Calculated properties

Within TASK, Zr4CrN5 (R-3m) (+3.6% uniaxial strain along [0001], other dimensions held) is found to have a calculated bandgap of 0.00 eV.
Within DFT (LDA), CSe₂ (Pa3̄, cubic) (pressure: 1.5 GPa) is found to have a calculated bandgap of 1.71 eV.
Within HISS, VCo5Al2 (R-3m) is found to have a calculated bandgap of 0.00 eV.
GeBr3 (R-3) was studied in HSE06+D3, where its calculated bandgap equals 3.89 eV.
Within optB86b-vdW, PbCdSTe (R3m, rhombohedral) (under biaxial strain of +3% in the (0001) plane, other dimensions fixed) is found to have a calculated bandgap of 0.19 eV.
the cesium silver hafnium sulfide Cs₂Ag₂HfS₄ (C222, orthorhombic) (at the lattice parameters of Cs₂Na₂HfS₄) was studied in evGW@r2SCAN, where its calculated bandgap equals 3.58 eV.
Within DFT-HSE06, Ba3GeAlSn2 (Imm2) (-3% uniaxial strain along [100]) is found to have a calculated bandgap of 0.00 eV.
Within GW (G0W0@r2SCAN), C₅H₄N₂O₃Se₂ (P1̄, triclinic) is found to have a calculated bandgap of 4.30 eV.
intermetallic TiCu₅Au₄ (C2/m, monoclinic) was studied in DFT-PBEsol, where its calculated bandgap equals 0.00 eV.
the zinc tin oxide ZnSnO₃ (P4/mbm, tetragonal) was studied in r2SCAN+D3(BJ), where its calculated bandgap equals 1.01 eV. Experiment gives ZnSnO3 (phase not stated) a band gap of 3.5 eV (1e+20 carriers per cm³).
Within SCAN+rVV10, Xe (Im3̄m, cubic) is found to have a calculated bandgap of 6.80 eV. Experimentally, Xe (Fm-3m) has a band gap of 9.28 eV (experimental value quoted from Haensel et al.).
LiH₃O₂ (C2/m, monoclinic) (-1.5% (001) biaxial strain) was studied in HSE06+D3, where its calculated bandgap equals 6.92 eV.
Within DFT-r2SCAN, ordered W₀.₇₅Mo₀.₂₅O₃ (Pmmm, orthorhombic) (+0.8% (010) biaxial strain) is found to have a calculated bandgap of 0.65 eV.
Within DFT-HSE06, NaCoC₄O₄ (I4̄m2, tetragonal) is found to have a calculated bandgap of 4.66 eV.
Ba4Ca2SnGeTe8 (C2/m) (+4.5% shear strain between [001] and [010]) was studied in mTASK, where its calculated bandgap equals 2.19 eV.
Within DFT-HSE06, intermetallic NiAgBi₄ (P4/mmm, tetragonal) is found to have a calculated bandgap of 0.00 eV.
Within DFT-HSE06, Ruddlesden-Popper Sr₂SnO₄ (I4/mmm, tetragonal) (pressure: 6 GPa) is found to have a calculated bandgap of 4.96 eV. When Sr2SnO4 (Cmce) at ambient pressure is measured, the optical gap is 4.6 eV (roughly, at an unstated temperature, by optical absorption).
Mn2Pt3Au3 (Pmmm) was studied in PBEsol+DMFT, where its calculated bandgap equals 0.00 eV.
HfTaS2Te2 (P3m1) was studied in DFT (LDA), where its calculated bandgap equals 0.00 eV.
intermetallic AgAuCu₃In (P3m1, trigonal) was studied in WC, where its calculated bandgap equals 0.00 eV.
Within TASK, InGeTe₃ (P3̄1m, trigonal) is found to have a calculated bandgap of 1.18 eV.
Within DFT-HSE06, CaHF (F4̄3m, cubic) is found to have a calculated bandgap of 6.18 eV.
Within r2SCAN-L, Pd9AgBi2 (P4/mmm) is found to have a calculated bandgap of 0.00 eV.
Within DFT-HSE06, the scandium platinum arsenide ScPt₅As (P4/mmm, tetragonal) is found to have a calculated bandgap of 0.00 eV.